First-principles data

[PBEsol] monoclinic ordered CoAs0.5Sb0.5 in Cm: minimum nearest-neighbour distance = 2.303 Å
[MACE-MPA-0+D3(BJ) (machine-learned potential)] MgZnHf2O6 in R3: average volume per atom = 12 Å^3/atom
[PBE+D4] corundum-type gallium oxide(0001) surface, 11.2 Å film: calculated smallest direct gap = 2.862 eV [measured: bulk Ga2O3 (α (corundum), R-3c): smallest direct gap = 5.3 eV]
[LDA] monoclinic indium monosulfide (InS) in C2/m, isolated sheet, 5 layers: conduction band minimum below the vacuum level = 4.5 eV
[MACE-MPA-0 (machine-learned potential)] tetragonal ordered Sn0.25Si0.25Ge0.5 in P-4m2: ΔH_mix relative to SiGe (F-43m) and SnGe (F-43m) = 54.11 meV atom⁻¹
[HSE06@PBE] β-NaFeO2-type magnesium silicon nitride(010) surface, 16.2 Å film: calculated VBM–CBM gap = 4.3 eV [measured: bulk MgSiN2 (wurtzite-type superstructure, orthorhombic, Pna21): band gap = 5.6 eV (powder, X-ray absorption and emission spectroscopy)]
[HSE06] monoclinic ordered Hf0.5Zr0.5O2 in Pc (remark: doubtful: it includes the strain energy of another functional's geometry): ΔH_mix relative to ZrO2 (Pca21) and HfO2 (Pca21) = 0.215 meV atom⁻¹
[rev-vdW-DF2] monoclinic ordered HfS0.5Se1.5 in Pm, isolated sheet, 1 layer: conduction band minimum below the vacuum level = 5.2 eV
[MEAM (force field)] orthorhombic Fe2Co(010) surface in Fmmm, 9.9 Å film: surface formation energy = 2.3 J/m^2
[PET-OMat-S (machine-learned potential)] Cs4Br3Cl in Im-3m: aggregate shear-wave velocity V_S = 1.282 km/s, θ_D from elastic constants = 123.1 K
[optB88-vdW] orthorhombic CoPd(100) surface in Pmmn, 4.0 Å film: net spin moment = 1.1 μB/atom
[PBEsol] iron aluminate spinel, neutral Al vacancy (VAl), 28-atom cell: average outward breathing displacement of the defect's nearest neighbours = 0.202 Å, maximum host-atom displacement = 0.259 Å
[MACE-MPA-0 (machine-learned potential)] tetragonal Ca2TiSnO6 in P4/mmm: G_Hill = 92.15 GPa, isotropic Young's modulus in the Voigt–Reuss–Hill (VRH) scheme = 234.0 GPa, elastic stiffness constant C11 = 291.1 GPa, elastic stiffness constant C12 = 125.6 GPa, elastic stiffness constant C13 = 95.55 GPa, elastic stiffness constant C33 = 306.7 GPa
[r2SCAN+D3(BJ)] rhombohedral Cs2LiGaCl6 in R-3m: calculated VBM–CBM gap = 3.7 eV
[r2SCAN] orthorhombic WTiO4(100) surface in Imm2, 8.0 Å film: VBM depth below vacuum = 3.5 eV
[MACE-MPA-0 (machine-learned potential)] orthorhombic ordered Hf0.25Ti0.75O2 in Immm: average volume per atom = 11 Å^3/atom
[PBE+D3(BJ)] NbSSe in P3m1, In substituting for Nb (site 1 of 4), 8.33% In (remark: doubtful): N(E) within ~0.4 eV of E_F = 0.665 states/eV per atom
[r2SCAN] rhombohedral Al4HfZrC5 in R3m, neutral Al vacancy (VAl) (site 1 of 4), 33-atom cell: N(E) within ~0.4 eV of E_F = 0.248 states/eV per atom
[MS2] NaNO2 in Imm2, (010) surface, 13.5 Å film: VBM depth below vacuum = 6.6 eV
[r2SCAN+rVV10] hexagonal Ba2Mn2Bi2O in P63/mmc, Ga on the Mn site (GaMn), 25% Ga (remark: not the ground state): N(E) within ~0.4 eV of E_F = 0.191 states/eV per atom, DOS spin polarization near E_F = -32.18 %, total spin magnetic moment of the cell = 14.76 μ_B, maximum site-projected spin moment = 3.736 μ_B
[MACE-MPA-0 (machine-learned potential)] trigonal Al6GaBAs8 in P3m1: formation enthalpy = -0.3 eV/atom
[PBEsol+D3] trigonal ordered Mg0.5Zn0.5O(11-20) surface in P3m1, 9.9 Å film: conduction band minimum below the vacuum level = 3.5 eV
[PBE] tetragonal Mg2CdZnO4 in P4/mmm: lattice constant a = 4.455 Å, lattice constant c = 4.455 Å
[PBE] monoclinic CaCd5O6 in C2/m, S on the O site (SO) (next to 2 Ca and 4 Cd), 1 in 12: lattice constant a = 17.80 Å, b-axis length = 3.469 Å, lattice constant c = 5.934 Å, avg. dopant–NN distance (6 neighbors) = 2.577 Å, per-atom volume change ΔV/V_0 = 4.589 %
[PBE] HfZrSe4 in P21/m, (010) surface, 4.0 Å film: surface formation energy = 0.3 J/m^2
[PBE] platinum (Pt), (001) surface, 17.9 Å film: calculated VBM–CBM gap = 0.0 eV [measured: bulk Pt (Fm-3m): band gap = 0 eV (a metal, no gap)]
[PBEsol] rocksalt lithium bromide(001) surface in Fm-3m, 8.1 Å film: conduction band minimum below the vacuum level = 1.7 eV
[r2SCAN] γ′-Cu3Al: N(E) within ~0.2 eV of E_F = 0.306 states/eV per atom
[r2SCAN+D3(BJ)] tetragonal Ru2Al3 in I4/mmm, Cd on the Al site (CdAl) (next to 9 Al and 5 Ru), 1 in 27: N(E) within ~0.4 eV of E_F = 0.301 states/eV per atom
[MACE-MPA-0 (machine-learned potential)] cubic barium stannate in Pm-3m, neutral Sn vacancy (VSn), 40-atom cell, from the pure elements: defect formation enthalpy ΔH_f = 9.2 eV
[PBEsol] trigonal GeSi2C2Sn(11-20) surface in P3m1, 3.5 Å film: VBM depth below vacuum = 4.7 eV
[PBE] trigonal Hf2Zr3TiN6 in P3m1: N(E) within ~0.4 eV of E_F = 0.332 states/eV per atom